{"compound": "InN5Sc3Y", "space_group": "#44", "method": "r2SCAN", "cell length a [Å]": 3.272, "cell length b [Å]": 4.654, "cell parameter along the c axis [Å]": 16.27, "D_calc [g/cm3]": 5.480, "mean NN distance [Å]": 2.269, "shortest bond length from N to its first coordination sphere [Å]": 2.213}
{"compound": "α-CNb2", "space_group": "#62", "method": "PET-OMAD-S (machine-learned potential)", "V/N [Å³/atom]": 14}
{"compound": "GeLi", "space_group": "#71", "method": "PBE", "density of states N(E) averaged over approximately EF ± 0.2 eV [states/eV per atom]": 0.185, "average electron speed at the Fermi level [10⁵ m/s]": 6.391}
{"compound": "L12 MnPt3", "space_group": "Pm-3m", "system": "spins alternating (001) planes", "method": "PBE", "total magnetic moment per atom [Bohr magnetons per atom]": 0.0, "expt.": "MnPt3 (Pm-3m): saturation moment per atom 1.01 μB"}
{"compound": "Ir2Si", "space_group": "P63/mmc", "system": "at 20 GPa", "method": "MS2", "density of states N(E) averaged over approximately EF ± 0.2 eV [states/eV per atom]": 0.431}
{"compound": "CaCu4Li", "space_group": "#65", "system": "+0.5% equibiaxial strain in (100)", "method": "MACE-MPA-0 (machine-learned potential)", "strain energy per atom [meV per atom]": 0.183, "average in-plane normal stress (+ tensile, − compressive) [GPa]": 0.365}
{"compound": "Al3P2As", "space_group": "P3m1", "system": "+2.25% shear strain between [11-20] and [1-100]", "method": "PBEsol", "hole conductivity effective mass (directional harmonic mean) [m0]": 0.326, "strain energy per atom [meV per atom]": 1.595, "τ_shear [GPa]": 1.074}
{"compound": "CNTi4V2", "space_group": "#164", "method": "r2SCAN+rVV10", "remark": "doubtful: it includes the strain energy of another functional's geometry", "formation energy [eV atom⁻¹]": -0.7}